Crystal; Symmetry; Case; measured; Method; Remark; Result
Cr₂Pt₂AgAu₃; Fmmm; -; -; LDA; -; "density of electronic states g(E) within roughly 0.2 eV on either side of the Fermi level 0.668 states/eV per atom; spin polarization near EF 81.83 %; largest on-site spin moment 3.503 μB"
La3ScPt4; P4/mmm; -; -; HSE03; doubtful; density of electronic states g(E) within roughly 0.2 eV on either side of the Fermi level 0.605 states/eV per atom
Lu₄AuCu₂Ga; R-3m; -; -; SOGGA; -; density of electronic states g(E) within roughly 0.2 eV on either side of the Fermi level 0.604 states/eV per atom
Mn5Ni; P-62m; -; -; TPSS; -; density of electronic states g(E) within roughly 0.2 eV on either side of the Fermi level 1.301 states/eV per atom
NaCa₂Ga₄; Immm; -1.5% biaxial strain in the (100) plane; -; vdW-DF-cx; -; density of electronic states g(E) within roughly 0.2 eV on either side of the Fermi level 0.481 states/eV per atom
UPtPb; P-62m; -; -; LDA (VWN); -; "density of electronic states g(E) within roughly 0.2 eV on either side of the Fermi level 2.761 states/eV per atom; spin polarization near EF 80.71 %; largest on-site spin moment 2.264 μB"
HfGe; Immm; on the lattice of TaGe; -; MS2; -; "density of electronic states g(E) within roughly 0.2 eV on either side of the Fermi level 0.864 states/eV per atom; mean magnitude of the group velocity on the Fermi surface 3.932 10⁵ m/s"
Pt₄In₃Ge; I4/mmm; -; -; rev-vdW-DF2; -; density of electronic states g(E) within roughly 0.2 eV on either side of the Fermi level 0.382 states/eV per atom
PbRh₂S₆; P-31m; -; -; HSE06; -; density of electronic states g(E) within roughly 0.2 eV on either side of the Fermi level 0.365 states/eV per atom
HfTaSeTe₃; Pm; -; -; optB88-vdW; -; density of electronic states g(E) within roughly 0.2 eV on either side of the Fermi level 0.469 states/eV per atom
hexagonal Sb₂Te; -; +1.5% uniaxial strain along [11-20]; -; OFR2; -; density of electronic states g(E) within roughly 0.2 eV on either side of the Fermi level 0.067 states/eV per atom
CdRu2P; Cmcm; -; -; OFR2; -; density of electronic states g(E) within roughly 0.2 eV on either side of the Fermi level 0.724 states/eV per atom
WTiS2Se2; P-6m2; -; -; LDA (VWN); doubtful: the average over energy may be far from the value at the Fermi level itself, and can even change the other way; density of electronic states g(E) within roughly 0.2 eV on either side of the Fermi level 0.396 states/eV per atom
Co₃Zn₂; P4/mmm; -; -; r2SCAN; doubtful; "density of electronic states g(E) within roughly 0.2 eV on either side of the Fermi level 0.412 states/eV per atom; spin polarization near EF -29.97 %"
Co2CuIn2; I4/mmm; +2.4% uniaxial strain along [100], other dimensions held; -; vdW-DF2; -; "density of electronic states g(E) within roughly 0.2 eV on either side of the Fermi level 0.934 states/eV per atom; spin polarization near EF -62.30 %; largest on-site spin moment 1.412 μB"
Sr2CuO2Cl2; I4/mmm; +1% uniaxial strain along [110]; -; PBEsol; -; "density of electronic states g(E) within roughly 0.2 eV on either side of the Fermi level 0.126 states/eV per atom; E(ε) − E(0) 0.741 meV per atom; uniaxial stress (+ tensile, − compressive) 1.457 GPa"
AlB2-type CrB₂; P6/mmm; +2% biaxial strain in the (0001) plane; CrB2 (P6/mmm): ordered moment = 0.5 μB (for Cr, in a cycloidal order, by neutron scattering, on a very thin sample); HSE06; -; "density of electronic states g(E) within roughly 0.2 eV on either side of the Fermi level 0.178 states/eV per atom; spin polarization near EF 5.51 %; largest on-site spin moment 2.517 μB"
CmPt₂; Fd-3m; at 3 GPa; -; PBEsol; -; "density of electronic states g(E) within roughly 0.2 eV on either side of the Fermi level 0.498 states/eV per atom; largest on-site spin moment 6.677 μB"
Mg₃LuTe₄; Cmmm; -; -; r2SCAN; -; density of electronic states g(E) within roughly 0.2 eV on either side of the Fermi level 0.357 states/eV per atom
Hf₄Mo; R-3m; -; -; LAK; -; density of electronic states g(E) within roughly 0.2 eV on either side of the Fermi level 0.772 states/eV per atom
DyHgPb; F-43m; -; -; PBEsol+SOC; -; "density of electronic states g(E) within roughly 0.2 eV on either side of the Fermi level 2.486 states/eV per atom; largest on-site spin moment 4.330 μB; maximum on-site orbital magnetic moment (absolute value) 3.386 μB"
TaPd₂; Immm; -; -; PBEsol; -; "density of electronic states g(E) within roughly 0.2 eV on either side of the Fermi level 0.584 states/eV per atom; mean magnitude of the group velocity on the Fermi surface 5.297 10⁵ m/s; Voigt–Reuss–Hill shear modulus 86.80 GPa; E_Hill 231.6 GPa; ν (Hill average) 0.334; aggregate compressional wave velocity VP 4.942 km s⁻¹"
TiPdGeSi; Pmn2₁; on the lattice of TiNiGeSi; -; optPBE-vdW; -; density of electronic states g(E) within roughly 0.2 eV on either side of the Fermi level 0.339 states/eV per atom
MgSrCaFeO₆; F-43m; -; -; PBEsol; -; "density of electronic states g(E) within roughly 0.2 eV on either side of the Fermi level 0.325 states/eV per atom; spin polarization near EF -89.87 %; largest on-site spin moment 2.195 μB"
LaCrRh6; P4/mmm; -; -; HSE06; -; "density of electronic states g(E) within roughly 0.2 eV on either side of the Fermi level 0.638 states/eV per atom; Voigt–Reuss–Hill shear modulus 88.15 GPa; E_Hill 229.5 GPa; elastic stiffness constant C11 315.4 GPa; elastic stiffness constant C12 157.4 GPa; elastic stiffness constant C13 135.6 GPa"
orthorhombic Ti₃Sn; -; -3% biaxial strain in the (001) plane; -; AM05; -; "density of electronic states g(E) within roughly 0.2 eV on either side of the Fermi level 0.925 states/eV per atom; E(ε) − E(0) 27.10 meV per atom; average in-plane stress (tensile positive) -8.493 GPa"
HfZrTaS₆; -; nanosheet, +2.4% biaxial strain in its plane; -; AM05; -; "density of electronic states g(E) within roughly 0.2 eV on either side of the Fermi level 0.375 states/eV per atom; E(ε) − E(0) 12.93 meV per atom; mean normal membrane stress (tension positive) 2.260 N/m"
PdZn₂Al; P6₃/mmc; -; -; HSE06; -; density of electronic states g(E) within roughly 0.2 eV on either side of the Fermi level 0.192 states/eV per atom
PtP₂O₂; R-3m; -; -; vdW-DF-cx; -; density of electronic states g(E) within roughly 0.2 eV on either side of the Fermi level 0.244 states/eV per atom
NbPt₂S₄Se₂; C2/m; at 4.5 GPa; -; GFN1-xTB (tight binding); -; density of electronic states g(E) within roughly 0.2 eV on either side of the Fermi level 0.739 states/eV per atom
TiOsFeAl; F-43m; -; -; WC; -; "density of electronic states g(E) within roughly 0.2 eV on either side of the Fermi level 0.763 states/eV per atom; mean magnitude of the group velocity on the Fermi surface 2.731 10⁵ m/s; spin polarization near EF -65.84 %; largest on-site spin moment 0.965 μB"
CoCuAl₂; Cmme; -; -; N12; -; density of electronic states g(E) within roughly 0.2 eV on either side of the Fermi level 0.130 states/eV per atom